{"compound": "monoclinic strontium plumbate", "space_group": "C2/m, #12", "experiment": "SrPbO3 (Pnma): formation enthalpy -949.4 kJ/mol (powder, 298.15 K, isoperibol solution calorimetry in 6M HCl)", "method": "DFT-HSE06", "E_form [eV atom⁻¹]": -1.65}
{"compound": "monoclinic Cd3 Mg1 Se1 Te3", "space_group": "Pm, #6", "method": "DFT-HSE06", "E_form [eV atom⁻¹]": -0.75}
{"compound": "tetragonal intermetallic ZrWFe2", "space_group": "P4/mmm, #123", "method": "rMS-RPBEl", "E_form [eV atom⁻¹]": -0.01}
{"compound": "Na2SnZrSeS3", "space_group": "Pm", "method": "DFT-HSE06", "E_form [eV atom⁻¹]": -1.26}
{"compound": "YAuAgMg", "space_group": "F-43m", "method": "DFT-PBEsol", "E_form [eV atom⁻¹]": -0.57}
{"compound": "tetragonal intermetallic Gd3RhZn2", "space_group": "P4/mmm, #123", "method": "PET-OMat-S (machine-learned potential)", "E_form [eV atom⁻¹]": -0.50}
{"compound": "Y4Ti4SiGe3", "space_group": "I4mm", "method": "MACE-MPA-0 (machine-learned potential)", "E_form [eV atom⁻¹]": -0.71}
{"compound": "tetragonal intermetallic Zr3ScAu4", "space_group": "I4mm, #107", "method": "OFR2", "E_form [eV atom⁻¹]": -0.60}